DFT results

Crystal & Space group & System & Functional & Remark & Result & experiment \\
\hline
lithium dysprosium double tungstate (LiDyW2O8) & #13 & (100) surface plane & r²SCAN+rVV10 & 4f levels left out & electron affinity (semilocal DFT) 3.61 eV; ionisation potential from a semi-local functional 7.61 eV & - \\
Pt2InSe3 & #164 & - & r²SCAN & - & formation energy of the most stable exchange antisite pair 0.65 eV & - \\
Hf2TcSi2 & P4/mbm & - & r²SCAN & the magnetic order is undecided & magnetic moment 0.06 Bohr magnetons per atom & - \\
AgCuHgGeS4 & I-4 & - & r²SCAN & - & ε∞ (r2SCAN) 10.00 & - \\
CsNbN2 & #227 & - & r²SCAN & - & ε∞ (r2SCAN) 6.57 & - \\
Ti2Ta4Nb5 & #2 & - & r²SCAN+rVV10 & - & mass per unit volume 10.96 g cm⁻³; formation energy with respect to competing phases 25 meV atom⁻¹; cohesive energy per atom 6.98 eV per atom; N(EF) 1.34 per eV per atom & - \\
Rb5DyO4 & #59 & - & r²SCAN, with faces that a learned potential relaxed and DFT didn't & - & nanoparticle formation energy ΔEf at a size of 5 nm, using slab models relaxed only with a machine-learned interatomic potential -1.747 eV per atom & - \\
HfAu2Zn & #225 & - & r²SCAN & - & volume per atom 17.4 Å3/atom & - \\
Sm3Co2Ge3 & #63 & (170) surface plane, spin-paired calculation & GGA-PBEsol & - & WF 3.04 eV & - \\
Ag4CdGe2S7 & #9 & spin-paired calculation & r²SCAN+rVV10 & - & volume per atom 22.2 Å3/atom & Ag4CdGe2S7 (Cc): volume 22.37 Å³/atom (diffraction) \\
Mn3GaVSe8 & R3m & - & r²SCAN & - & formation energy -0.75 eV per atom & - \\
Sr2NbO3N & #63 & - & HSE & - & computed electronic band gap 1.51 eV & - \\
Sc5GeS5 & #12 & - & r²SCAN+rVV10 & - & computed electronic band gap 0.00 eV & - \\
SbSe & #164 & - & r²SCAN+rVV10 & - & modulus of rigidity 21 GPa; elastic modulus 52 GPa & - \\
Ti5O & C2/c & - & r²SCAN & - & formation energy -1.02 eV per atom & - \\
Zr2Co3Ge4 & Cmce & - & r²SCAN & - & mass per unit volume 8.28 g cm⁻³; formation energy with respect to competing phases 20 meV atom⁻¹; cohesive energy per atom 5.04 eV per atom; N(EF) 0.54 per eV per atom & - \\
NdZn11 & #141 & - & r²SCAN & - & volume per atom 15.5 Å3/atom & volume 16.07 Å³/atom (diffraction) \\
stannite-type copper zinc silicon selenide & - & - & r²SCAN & - & formation energy -0.49 eV per atom & - \\
MoBe12 & #139 & (100) surface plane & r²SCAN & - & γ_surf 2.47 J m-2 & - \\
Ca2Pt3O8 & R-3m & - & r²SCAN & - & modulus of rigidity 47 GPa; elastic modulus 126 GPa & - \\
CdI2-type titanium ditelluride & - & - & r²SCAN+rVV10 & - & volume per atom 27.5 Å3/atom & volume 26.76 Å³/atom (diffraction) \\
YAu3Zn2 & Pnma & - & r²SCAN & - & modulus of rigidity 28 GPa; elastic modulus 76 GPa & - \\
Cu8Hg3WSi4Te8Se8 & #5 & - & r²SCAN+rVV10 & the magnetic order is undecided & maximum on-site magnetic moment 0.91 μ_B; magnetization 0.03 T; modulus of the electron spin polarization P(EF) 73 %; ferromagnetic stabilization energy relative to the lowest competing magnetic order 0.0 meV per magnetic atom & - \\
MnNi4 & #87 & - & revTPSS & - & volume per atom 10.8 Å3/atom & - \\